Calculated properties

Compound	Symmetry	Functional	Remark	Result	observed
PbFe12O19 (lead hexaferrite)	#194	PBE0	-	lattice constant a 5.883 Å; lattice constant c 23.043 Å	a = 5.877, c = 23.02 Å (M-type hexagonal ferrite)
MgCu2-type NdPt2	-	SCAN	-	volume 18.9 Å³/atom	volume = 18.98 Å³/atom (diffraction)
Ta (tantalum)	#229	RPBE	-	lattice constant a 3.339 Å	a = 3.3 Å (bcc, bulk)
GdNi	#63	RPBE	-	lattice constant a 3.841 Å; lattice constant b 10.580 Å; lattice constant c 4.229 Å	a = 3.764, b = 10.329, c = 4.242 Å (diffraction, on the paper's own axes)
lanthanum hafnate pyrochlore	-	r2SCAN+D4	without LO-TO splitting	highest zone-center phonon frequency 761 cm-1	highest zone-centre phonon = 755 cm⁻¹ (pyrochlore, powder, highest Raman-active mode, F2g, Raman spectroscopy)
defect chalcopyrite cadmium thiogallate	-	MS2	-	volume 22.8 Å³/atom	volume = 22.37 Å³/atom (diffraction)
YNiSb	F-43m	r2SCAN0	-	computed least direct gap 2.17 eV	-
Sr2CaWO6	P21/c	MS2	-	formation energy -2.86 eV/atom	-